Calculated properties

[HSE06@PBE] hexagonal La2O2S (P-3m1): computed E_g (direct) = 4.781 eV
[PET-OMAD-S (machine-learned potential)] FeSi-type AlPt: mean atomic volume = 14.4 Å^3/atom
[PBEsol] wurtzite InP (P63mc): shear modulus (VRH average) = 31.91 GPa, Young's modulus (Voigt–Reuss–Hill average) = 82.55 GPa, stiffness matrix element C11 = 112.9 GPa, stiffness matrix element C12 = 48.92 GPa, stiffness matrix element C13 = 36.59 GPa [experimental value: InP (F-43m): shear modulus = 34.3 GPa (isotropic average of measured elastic constants), Young's modulus = 89 GPa]
[WC] MgZnO2 (P4/mmm), +0.8% biaxial strain in the (110) plane: computed electronic band gap = 1.51 eV [experimental value: MgZnO2 (alloy, P63mc): band gap = 4.5 eV (film)]
[PBEsol] rock-salt LiBr (Fm-3m): Hill-averaged Poisson ratio = 0.230, polycrystalline longitudinal elastic wave velocity v_l = 3.869 km/s, polycrystalline shear wave velocity = 2.293 km/s, Debye temperature from elastic constants = 279.5 K [experimental value: Poisson's ratio = 0.253 (rock salt, 295 K, Hill average of single-crystal elastic constants, ultrasonic pulse), longitudinal speed of sound = 3.62 km/s (at 298 K), transverse speed of sound = 2.07 km/s (at 298 K), Debye temperature = 246.8 K (NaCl structure, from elastic constants)]
[GFN1-xTB (tight binding)] cubic GaAs, -1% biaxial strain in the (001) plane: mean atomic volume = 23.8 Å^3/atom [experimental value: unstrained GaAs (F-43m): volume = 22.59 Å³/atom (diffraction)]
[PBEsol] ZnO (F-43m), at 3 GPa: harmonic average of the effective mass of holes over crystal directions = 0.360 m_e, shear modulus (VRH average) = 36.16 GPa, Young's modulus (Voigt–Reuss–Hill average) = 100.9 GPa, stiffness matrix element C11 = 182.6 GPa, stiffness matrix element C12 = 148.9 GPa [experimental value: ZnO (P63mc) at ambient pressure: shear modulus = 44.2 GPa, Young's modulus = 127 GPa; ZnO (wurtzite, P63mc) at ambient pressure: hole mass = 0.59 m_e]
[PBEsol] rhombohedral Sb (remark: doubtful: the k-mesh, or the interpolation on it, may be too coarse): electronic DOS in a window of about ±0.2 eV centered on the Fermi energy = 0.082 states/eV per atom
[PET-OMAD-S (machine-learned potential)] D022 VAl3 (I4/mmm), +1.5% uniaxial strain along [110]: strain energy = 2.372 meV/atom, σ (uniaxial, tension positive) = 3.489 GPa
[r2SCAN] tetragonal IrCu2Nb (P4/mmm), on the lattice of NbRu2Ir: bulk resistivity × MFP, basal plane = 6.608 10⁻¹⁶ Ω m², out-of-plane (c-axis) ρλ product = 13.65 10⁻¹⁶ Ω m²
[r2SCAN+D3(BJ)-ATM] tetragonal W2N (I41/amd): electronic DOS in a window of about ±0.2 eV centered on the Fermi energy = 0.533 states/eV per atom, isotropically averaged Drude plasma energy = 5.714 eV, ab-plane unscreened plasma frequency = 5.947 eV, intraband plasma frequency ω_p (E ∥ c) = 5.216 eV, mean ρ_0 × λ over crystal directions = 8.445 10⁻¹⁶ Ω m², bulk resistivity × MFP, basal plane = 7.941 10⁻¹⁶ Ω m²
[PBEsol] trigonal MgGeN2 (P3m1), +3% biaxial strain in the (0001) plane: bulk elastic modulus = 113 GPa
[HSEsol] rock-salt CaTe: computed electronic band gap = 2.18 eV [experimental value: optical gap = 4.1 eV]
[optB86b-vdW] ZnTe (F-43m), -3.6% biaxial strain in the (001) plane: harmonic average of the effective mass of holes over crystal directions = 0.179 m_e, strain energy = 15.51 meV/atom, direction-averaged in-plane stress σ_ip (positive for tension) = -2.506 GPa [experimental value: unstrained ZnTe (zincblende, F-43m): hole mass = 0.6 m_e]
[HSE06] tetragonal YScN2 (P4/nmm), on the lattice of ScInN2: computed E_g (direct) = 0.857 eV
[LDA] O3-NaRhO2 (R-3m): stiffness matrix element C33 = 175.1 GPa, stiffness matrix element C44 = 64.54 GPa, Hill-averaged Poisson ratio = 0.274, polycrystalline longitudinal elastic wave velocity v_l = 6.205 km/s, polycrystalline shear wave velocity = 3.461 km/s, Debye temperature from elastic constants = 527.2 K
[PBE] trigonal AlBNP (P3m1), +0.5% uniaxial strain along [11-20]: harmonic average of the effective mass of holes over crystal directions = 0.396 m_e, strain energy = 0.284 meV/atom, σ (uniaxial, tension positive) = 1.667 GPa
[PET-OMat-S (machine-learned potential)] TaVWC2 (R3m): bulk elastic modulus = 269 GPa
[r2SCAN] tetragonal OsO2 (P42/mnm): mean atomic volume = 10.6 Å^3/atom [experimental value: volume = 10.75 Å³/atom (diffraction)]
[vdW-DF-cx] cubic CoRuSi (F-43m): mean atomic volume = 13.7 Å^3/atom
[PBEsol] cubic AlAg2Ni (F-43m): lowest ω_opt(Γ) (< 0 if imaginary) = 137.2 1/cm
[PBEsol] tetragonal Ni2CaP2 (I4/mmm), on the lattice of LaNi2P2: mean nearest-neighbour distance = 2.447 Å, average nearest-neighbor distance at the 16-coordinate Ca site = 3.073 Å
[PBE] trigonal AlAgS2 (P3m1), -0.75% uniaxial strain along [0001]: strain energy = 0.494 meV/atom, σ (uniaxial, tension positive) = -1.092 GPa
[LDA] cubic Zn4Te3Se (P-43m) (remark: doubtful): ε(0) = 11.3
[PBEsol+D3(BJ)] tetragonal Al2GaAs3 (I-4m2): mean atomic volume = 22.4 Å^3/atom
[TPSS] cubic ZnS, -3% biaxial strain in the (001) plane: harmonic average of the effective mass of holes over crystal directions = 0.384 m_e, strain energy = 14.17 meV/atom, direction-averaged in-plane stress σ_ip (positive for tension) = -2.799 GPa [experimental value: unstrained ZnS (zincblende, F-43m): hole mass = 0.59 m_e (300 K)]
[SevenNet-0 (machine-learned potential)] Co3NiAl4 (Im-3m): formation enthalpy = -0.64 eV atom⁻¹
[GLLB-SC] B1 SrS, +3.6% biaxial strain in the (001) plane, other dimensions held (remark: doubtful): CBM effective mass = 0.47 m_e
[PET-MAD-S 1.6 (machine-learned potential)] 1T-TiLiS2 (P-3m1): mean atomic volume = 15.8 Å^3/atom [experimental value: volume = 16.03 Å³/atom (diffraction)]
[rev-vdW-DF2] hexagonal BN (P-6m2), -1.5% biaxial strain in the (0001) plane: stiffness matrix element C11 = 972.5 GPa, stiffness matrix element C12 = 255.0 GPa, stiffness matrix element C13 = 7.71 GPa, stiffness matrix element C33 = 37.29 GPa, stiffness matrix element C44 = -2.67 GPa
[PBEsol] tetragonal TiSiC2 (P-4m2), -1.6% biaxial strain in the (110) plane: mean atomic volume = 11.5 Å^3/atom
[PBEsol] Sc4Ag3Rh (Im-3m): ρ = 6.814 g/cm^3, mean nearest-neighbour distance = 2.884 Å, lattice parameter along the a axis = 6.661 Å, average nearest-neighbor distance around Rh (CN = 8) = 2.884 Å, average nearest-neighbor distance around Ag (CN = 8) = 2.884 Å